{"compound": "SrMgSe2", "space_group": "R-3m, no. 166", "system": "ε_biax = -0.75% in the (0001) plane", "method": "PET-OMat-S+D3(BJ) (machine-learned potential)", "volume [Å³ per atom]": 24.5}
{"compound": "ordered Hf0.5Ti0.5N", "space_group": "P-6m2, no. 187", "system": "shear strain of +1.5% between the [11-20] and [1-100] directions", "method": "PBEsol", "density of states within about 0.2 eV of the Fermi level [states/eV per atom]": 0.273, "energy relative to the unstrained cell [meV/atom]": 1.392, "shear stress [GPa]": 2.881}
{"compound": "Ge2SSe", "space_group": "P21/m", "system": "+4.5% shear strain between [100] and [010]", "lab value": "unstrained Ge2SSe (alloy, Pnma): smallest direct gap 1.38 eV (polarised absorption and photoreflectance)", "method": "rev-vdW-DF2", "computed smallest direct gap [eV]": 1.075}
{"compound": "ScGe2SbSe5", "space_group": "P3m1, no. 156", "method": "GW (G0W0@PBE)", "computed band gap [eV]": 0.89}
{"compound": "t-ZrO2", "system": "+1% axial strain in the [110] direction", "method": "rigid-ion Morse (force field)", "remark": "doubtful", "energy relative to the unstrained cell [meV/atom]": 2.146, "uniaxial stress, positive in tension [GPa]": 6.240}
{"compound": "TiNbO4", "space_group": "I41/a", "method": "r2SCAN", "lattice constant a [Å]": 4.929, "lattice constant c [Å]": 10.12, "density [g/cm³]": 5.530, "mean distance to the nearest neighbour [Å]": 1.912, "shortest distance from Nb to another atom [Å]": 2.122}
{"compound": "ordered Ga0.75Al0.25N", "space_group": "P3m1, no. 156", "method": "GFN1-xTB (tight binding)", "elastic constant C44 [GPa]": 41.71, "Poisson's ratio (Hill average)": 0.275, "Vickers hardness (empirical estimate) [GPa]": 7.804, "longitudinal speed of sound in a polycrystal [km/s]": 5.937, "transverse speed of sound in a polycrystal [km/s]": 3.305, "elastic Debye temperature [K]": 468.2}
{"compound": "NiAl2", "space_group": "I4/mmm, no. 139", "method": "r2SCAN", "density [g/cm³]": 4.778, "mean distance to the nearest neighbour [Å]": 2.535, "lattice constant a [Å]": 3.114, "lattice constant c [Å]": 8.077, "mean distance from the Ni site to its 14 nearest neighbours [Å]": 2.737}
{"compound": "MgAl2", "space_group": "Fd-3m, no. 227", "method": "MEAM (force field)", "volume [Å³ per atom]": 19.0}
{"compound": "ordered In0.25Al0.75As", "space_group": "Amm2, no. 38", "method": "LDA", "computed smallest direct gap [eV]": 0.978}
{"compound": "ordered Ta0.5Nb0.5C", "space_group": "R-3m, no. 166", "method": "PBEsol", "formation energy [eV per atom]": -0.66}
{"compound": "zinc-blende MgO", "lab value": "MgO (phase not stated): bulk modulus 163.9 GPa (single crystal, 173 K, from single-crystal elastic constants)", "method": "PBEsol", "bulk modulus [GPa]": 122}